In the lab, MgF2 (P42/mnm) shows a band gap of 12.2 eV. With mBJ, we obtain for rutile MgF₂ (structure relaxed at the r²SCAN level) a calculated direct band gap of 11.40 eV. In the lab, SrAl2O4 (P21) shows a band gap of 6.5 eV. With mBJ, we obtain for α-SrAl₂O₄ (structure relaxed at the r²SCAN level) a calculated direct band gap of 6.74 eV. With HSE06 hybrid DFT, we obtain for Ba2CuTeO6 (C2/m) a calculated direct band gap of 3.61 eV. With HSE06 hybrid DFT, we obtain for Ba₂V₂Te₂O₁₁ (#11) (structure relaxed at the r²SCAN level) a calculated direct band gap of 4.61 eV.